According to HSE06, the scandium cobalt fluoride ScCoF<sub>6</sub> (R-3) has a net spin moment of 0.50 μB/atom.
According to HSE03, SrCo2O3 (Cmmm) (+1.12% shear strain between [001] and [010]) (remark: doubtful) has a net spin moment of 0.60 μB/atom.
At the HSE06 level, Mn<sub>2</sub>FePtNi<sub>8</sub> intermetallic (Cm) (+0.8% biaxial strain in the (100) plane) shows a net spin moment of 1.43 μB/atom.
At the r²SCAN level, IrRbSbO<sub>6</sub> (P312) (+1.8% shear strain between [11-20] and [0001]) shows a net spin moment of 0.33 μB/atom.
At the WC level, WCr2PtC (P4/mmm) shows a net spin moment of 0.00 μB/atom.
At the r²SCAN level, the nickel cobalt gallium oxide Ni<sub>2</sub>CoGaO<sub>6</sub> (R3) (+1% biaxial strain in the (0001) plane) shows a net spin moment of 0.20 μB/atom.
At the MS-B86bl level, NiCo5Ge3 (P63/mcm) (at 2 GPa) (remark: doubtful: the run may have ended in a false, metastable or unconverged electronic or spin state) shows a net spin moment of 0.27 μB/atom.
At the WC level, CrIr<sub>3</sub> intermetallic (Pm-3m) (+1.5% uniaxial strain along [111], other dimensions held) shows a net spin moment of 0.29 μB/atom.
According to LDA, the strontium iron oxide SrFe<sub>2</sub>O<sub>6</sub> (P-31m) (remark: not the ground state) has a net spin moment of 0.65 μB/atom.
According to r2SCAN+rVV10, the niobium nickel oxide Nb<sub>3</sub>NiO<sub>8</sub> (Cm) (on the lattice of V3NiO8) (remark: doubtful: a control may not isolate what it is meant to, or may not be quite as described) has a net spin moment of 0.08 μB/atom.
At the N12 level, the manganese iron germanide MnFeGe<sub>2</sub> (P4/mmm) (-2.25% biaxial strain in the (100) plane, other dimensions held) shows a net spin moment of 0.13 μB/atom.
According to TM, γ′-Co<sub>4</sub>N has a net spin moment of 1.28 μB/atom.
According to HSE06, MoAu<sub>8</sub> intermetallic (I4/mmm) has a net spin moment of 0.44 μB/atom.
At the PBEsol level, the gadolinium molybdenum oxide Gd<sub>2</sub>Mo<sub>2</sub>O<sub>7</sub> (C2/m) shows a net spin moment of 1.26 μB/atom. Measurements on Gd2Mo2O7 (cubic pyrochlore, Fd-3m) find a saturation moment per atom of 1.436 μB (powder, 2.5 K, magnetisation).
At the PBEsol level, CuBa<sub>2</sub>Si<sub>2</sub>O<sub>7</sub> (P-42<sub>1</sub>m) shows a net spin moment of 0.08 μB/atom.
At the r²SCAN level, Fe<sub>2</sub>CoPd<sub>3</sub>Ni<sub>2</sub> intermetallic (R3m) (at 1.5 GPa) shows a net spin moment of 1.28 μB/atom.
At the PBEsol+SOC level, CsRbMgCrH6 (P3m1) (spins ferromagnetic) shows a net spin moment of 0.20 μB/atom.
At the HSE06 level, PtFe<sub>4</sub>Ni<sub>3</sub> intermetallic (C2) shows a net spin moment of 1.87 μB/atom.
According to r2SCAN+rVV10, MgTiFe<sub>4</sub> intermetallic (F-43m) (-0.5% uniaxial strain along [111]) (remark: doubtful) has a net spin moment of 1.24 μB/atom.
At the HSE06 level, TiFePt<sub>2</sub> intermetallic (I4/mmm) shows a net spin moment of 0.82 μB/atom.
At the PBEsol+SOC level, the ruthenium germanide RuGe (P6/mmm) (on the lattice of FeGe) shows a net spin moment of 0.17 μB/atom.
According to PBEsol+SOC, FeNiLi<sub>2</sub> intermetallic (P4mm) has a net spin moment of 0.67 μB/atom.
According to LDA, C<sub>26</sub>H<sub>12</sub>Br<sub>4</sub>FeO<sub>2</sub>S<sub>12</sub> (C2/c) (-1% biaxial strain in the (001) plane) has a net spin moment of 0.09 μB/atom.
At the PBEsol+SOC level, Sc2MnIr2NiAl2 (P-4m2) shows a net spin moment of 0.20 μB/atom.
According to LDA, the chromium silver oxide Cr<sub>3</sub>AgO<sub>8</sub> (C2/m) has a net spin moment of 0.25 μB/atom.
According to PBEsol, Mn<sub>3</sub>Fe<sub>3</sub>PdNi intermetallic (C2/m) has a net spin moment of 2.05 μB/atom.
According to r2SCAN-L, Mo<sub>4</sub>Fe intermetallic (I4/m) has a net spin moment of 0.48 μB/atom.
At the OFR2 level, the cobalt chromium selenide CoCr<sub>2</sub>Se<sub>4</sub> (C2/m) (+3% biaxial strain in the (001) plane) shows a net spin moment of 1.01 μB/atom.
At the PBEsol level, UNi2Si2 (P4/nmm) (remark: not the ground state) shows a net spin moment of 0.32 μB/atom.
At the PBEsol level, the copper manganese oxide CuMnO<sub>2</sub> (P-1) (+0.5% uniaxial strain along [100]) shows a net spin moment of 0.00 μB/atom.
At the r2SCAN+rVV10 level, CoRu<sub>2</sub>Au intermetallic (P4/mmm) (remark: doubtful) shows a net spin moment of 1.30 μB/atom.
At the PBEsol level, Fe<sub>3</sub>Pb<sub>4</sub> intermetallic (C2/m) shows a net spin moment of 0.00 μB/atom.